Simulation summary

At the HSE06@PBE level, Ba2ZnWO6 (Fm-3m) (-2.4% uniaxial strain along [110]) shows a computed smallest direct gap of 4.926 eV.

At the PBE0@PBE level, matlockite-type BaFCl shows a computed smallest direct gap of 7.658 eV.

According to PBEsol, KLaSiS4 (P21/m) (+2.4% biaxial strain in the (001) plane) has a computed smallest direct gap of 2.726 eV.

At the PBE level, BaCd2P2 (P-3m1) (+0.5% biaxial strain in the (11-20) plane) shows a computed smallest direct gap of 0.713 eV. As measured, unstrained BaCd2P2 (P-3m1) has a band gap of 1.46 eV (powder, photoluminescence).